Calculated properties

When C$_{7}$H$_{7}$IN$_{2}$O in P$\bar{1}$ is calculated with r2SCAN+D3(BJ), the theoretical E$_{g}$ (direct) is 2.215 eV.
When RbInI$_{4}$O$_{12}$ in C2 is calculated with HSE06, the theoretical E$_{g}$ (direct) is 4.586 eV.
When wurtzite-stannite Cu2CdGeS4 in Pmn21 (-0.8% uniaxial strain along [001]) is calculated with r2SCAN, the theoretical E$_{g}$ (direct) is 0.838 eV. In experiments on unstrained Cu2CdGeS4 (orthorhombic wurtzite-like, Pmn21), the band gap is 2.05 eV (quoted from earlier experiment).
When scheelite-type ScVO$_{4}$ (+0.5% biaxial strain in the (001) plane) is calculated with SCAN+rVV10, the theoretical E$_{g}$ (direct) is 2.844 eV. Experimentally, unstrained ScVO4 (I41/amd) has an optical gap of 3.49 eV (77 K, lowest band of the luminescence excitation spectrum).
When mercury bromide (HgBr) in I4/mmm (on the lattice of HgCl) is calculated with HSEsol, the theoretical E$_{g}$ (direct) is 3.399 eV and the harmonic average of the effective mass of holes over crystal directions is 0.850 m_0.
When RbAsS3 in Immm (on the lattice of CsAsS3) is calculated with mBJ, the theoretical E$_{g}$ (direct) is 2.607 eV.
When C22F14 in P21/c is calculated with HSE06+D3, the theoretical E$_{g}$ (direct) is 1.081 eV. When C22F14 (P21/c) is measured, the band gap is 2.5 eV (film, 10 nm).
When BAl$_{6}$P$_{2}$As$_{5}$ in Imm2 is calculated with r2SCAN, the theoretical E$_{g}$ (direct) is 0.975 eV.
We ran GW (G₀W₀@r2SCAN) on Al$_{4}$CO$_{4}$ in Cmc2$_{1}$ and found that its theoretical E$_{g}$ (direct) is 6.221 eV and its median ħω of optical transitions is 11.71 eV.
We ran BLYP on silver tantalum oxide (AgTaO$_{3}$) in Pm$\bar{3}$m (on the lattice of KTaO3) and found that its theoretical E$_{g}$ (direct) is 2.158 eV.
When rubidium potassium gold antimonide (Rb$_{2}$KAu$_{3}$Sb$_{2}$) in R$\bar{3}$m is calculated with HSE06, the theoretical E$_{g}$ (direct) is 1.705 eV.
When BaLaS2Cl in P4/nmm is calculated with HSE06, the theoretical E$_{g}$ (direct) is 1.112 eV.
When La$_{8}$As$_{4}$Sb$_{3}$P in I4/mmm (+4.5% uniaxial strain along [001]) is calculated with PBE0, the theoretical E$_{g}$ (direct) is 0.372 eV.
We ran AK13 on K2AlH5 in P4/mmm and found that its theoretical E$_{g}$ (direct) is 6.121 eV.
When C5H5BrClN in Pca21 (at 0.5 GPa) is calculated with PBEsol+D3, the theoretical E$_{g}$ (direct) is 2.584 eV.
We ran GW (G₀W₀@r2SCAN) on C$_{2}$Cl$_{3}$N in P2$_{1}$/c (at 1.5 GPa) and found that its theoretical E$_{g}$ (direct) is 7.533 eV.
When monoclinic Bi4SeSTe4 in Pm is calculated with sX-LDA, the theoretical E$_{g}$ (direct) is 0.830 eV.
We ran HSE06 on 4H-SiC in P63mc and found that its theoretical E$_{g}$ (direct) is 4.413 eV and its harmonic average of the effective mass of holes over crystal directions is 0.583 m_0. In experiments on SiC (P63mc), the hole mass is 1 m_e (4H, density-of-states). In experiments on SiC (3C, F-43m), the smallest direct gap is 6.0 eV (298 K).
We ran HSE06 on Pb$_{3}$ZnTaNbO$_{9}$ in P3m1 and found that its theoretical E$_{g}$ (direct) is 4.197 eV.
We ran HSE06 on scheelite-type RbReO$_{4}$ (+3% biaxial strain in the (100) plane) and found that its theoretical E$_{g}$ (direct) is 5.818 eV.
We ran HSE12s on InAl$_{3}$N$_{2}$P$_{2}$ in P3m1 and found that its theoretical E$_{g}$ (direct) is 0.404 eV.
When AuAlSiO4 in I-4 is calculated with LDA, the theoretical E$_{g}$ (direct) is 1.128 eV.
When Mg$_{3}$Cd$_{3}$S$_{4}$Se$_{2}$ in P3m1 (+3% biaxial strain in the (0001) plane) is calculated with HSE06, the theoretical E$_{g}$ (direct) is 2.413 eV, the harmonic average of the effective mass of holes over crystal directions is 0.558 m_0, the energy difference ΔE with respect to the unstrained lattice is 12.14 meV per atom and the mean biaxial stress (tension positive) is 2.587 GPa.
When In$_{5}$Sb$_{3}$S$_{3}$ in Pmm2 is calculated with B1WC, the theoretical E$_{g}$ (direct) is 0.612 eV and the median ħω of optical transitions is 4.369 eV.